Simulation summary

lead gallium vanadium oxide (Pb2GaVO6) (space group P4/mmm, #123) | PET-MAD-S 1.6 (machine-learned potential) | G_VRH 93.67 GPa | Young's modulus (Voigt–Reuss–Hill average) 237.6 GPa | C11 277.4 GPa | C12 125.6 GPa | C13 122.3 GPa | C33 245.9 GPa
Ga2InB3N6 (space group P3m1, #156) | PET-MAD-S 1.6 (machine-learned potential) | G_VRH 64.22 GPa | Young's modulus (Voigt–Reuss–Hill average) 176.1 GPa | C11 274.5 GPa | C12 226.2 GPa | C13 107.2 GPa | C33 665.7 GPa
Al-In-Bi compound AlIn3Bi4 (space group P-43m, #215) | SevenNet-l3i5 (machine-learned potential) | G_VRH 8.78 GPa | Young's modulus (Voigt–Reuss–Hill average) 24.19 GPa | C11 41.12 GPa | C12 28.73 GPa | C44 11.10 GPa | Hill-averaged Poisson ratio 0.377
rocksalt TaC (space group Fm-3m, #225) | PET-OMAD-S (machine-learned potential) | G_VRH 156.7 GPa | Young's modulus (Voigt–Reuss–Hill average) 401.8 GPa | C11 664.5 GPa | C12 128.7 GPa | C44 107.8 GPa | Hill-averaged Poisson ratio 0.282 [experiment: shear modulus 221 GPa, Young's modulus 550 GPa, C11 595 GPa (B1, single crystal, ultrasonics), C12 150 GPa (B1, single crystal, neutron data), C44 153 GPa (B1, single crystal, ultrasonics), Poisson's ratio 0.24 (experiment of Brown et al. 1966)]
fluorite-type Sn2Pt | MACE-MPA-0 (machine-learned potential) | G_VRH 23.66 GPa | Young's modulus (Voigt–Reuss–Hill average) 64.87 GPa | C11 132.1 GPa | C12 59.40 GPa | C44 17.63 GPa | Hill-averaged Poisson ratio 0.371
Zr5C2As3 (space group R-3m, #166) | MACE-MPA-0 (machine-learned potential) | G_VRH 85.70 GPa | Young's modulus (Voigt–Reuss–Hill average) 216.2 GPa | C11 270.2 GPa | C12 80.89 GPa | C13 114.4 GPa | C33 201.8 GPa
CoPt2Ni9 (space group P4/mmm) | PET-OMat-S (machine-learned potential) | G_VRH 90.05 GPa | Young's modulus (Voigt–Reuss–Hill average) 235.4 GPa | C11 279.4 GPa | C12 164.1 GPa | C13 166.0 GPa | C33 280.5 GPa
In3B2PSb4 (space group R3m) | MACE-MPA-0 (machine-learned potential) | G_VRH 11.18 GPa | Young's modulus (Voigt–Reuss–Hill average) 31.06 GPa | C11 57.87 GPa | C12 28.79 GPa | C13 46.71 GPa | C33 94.93 GPa
ruthenium vanadium nickel silicide (RuVNi2Si8) (space group P4/mmm, #123) | PET-OMat-S (machine-learned potential) | G_VRH 64.65 GPa | Young's modulus (Voigt–Reuss–Hill average) 169.0 GPa | C11 233.0 GPa | C12 67.11 GPa | C13 122.1 GPa | C33 236.3 GPa
Al2AsSb (space group P-4m2) | LDA | G_VRH 36.80 GPa | Young's modulus (Voigt–Reuss–Hill average) 92.67 GPa | C11 120.3 GPa | C12 25.19 GPa | C13 46.98 GPa
Ga2AlPAs2 (space group I-4m2) | PET-MAD-S 1.6 (machine-learned potential) | G_VRH 42.57 GPa | Young's modulus (Voigt–Reuss–Hill average) 106.0 GPa | C11 134.9 GPa | C12 23.02 GPa | C13 50.12 GPa | C33 108.9 GPa
body-centered tetragonal ZnO | PBE+D3(BJ) | G_VRH 31.94 GPa | Young's modulus (Voigt–Reuss–Hill average) 88.35 GPa | total energy per atom referenced to the zinc-blende (B3) structure 26.99 meV/atom | Hill-averaged Poisson ratio 0.383 | isotropic aggregate VP 5.608 km/s [experiment: ZnO (P63mc): Young's modulus 120 GPa (303 K), Poisson's ratio 0.35; ZnO (hexagonal, P63mc): shear modulus 45 GPa (polycrystal, 293 K); ZnO (zincite, P63mc): longitudinal speed of sound 6.4 km/s]
GaY2N3 (space group P3m1) | MACE-MPA-0 (machine-learned potential) | G_VRH 25.87 GPa | Young's modulus (Voigt–Reuss–Hill average) 71.21 GPa | C11 150.5 GPa | C12 81.97 GPa | C13 93.55 GPa | C33 89.60 GPa
scandium tantalum oxide (ScTaO4) (space group Cmmm, #65) | MACE-MPA-0 (machine-learned potential) | G_VRH 89.82 GPa | Young's modulus (Voigt–Reuss–Hill average) 232.3 GPa | Hill-averaged Poisson ratio 0.293 | isotropic aggregate VP 6.825 km/s | vt (polycrystal) 3.691 km/s | elastic-constant Debye temperature TD 533.2 K
C (space group Fd-3m, #227) | r2SCAN | G_VRH 548.6 GPa | Young's modulus (Voigt–Reuss–Hill average) 1171 GPa | C11 1112 GPa | C12 120.2 GPa | C44 586.8 GPa [experiment: shear modulus 536 GPa (diamond, treated as isotropic solid), Young's modulus 1140 GPa (diamond, indenter), C11 1076 GPa (diamond, single crystal, 298 K, adiabatic), C12 125 GPa (diamond, single crystal, 298 K, adiabatic), C44 578 GPa (diamond, single crystal, 298 K, adiabatic)]
Mg3GeZn2O6 (space group P1, #1) | MACE-MPA-0 (machine-learned potential) | G_VRH 33.69 GPa | Young's modulus (Voigt–Reuss–Hill average) 90.23 GPa | Hill-averaged Poisson ratio 0.339 | isotropic aggregate VP 5.832 km/s | vt (polycrystal) 2.878 km/s | elastic-constant Debye temperature TD 412.7 K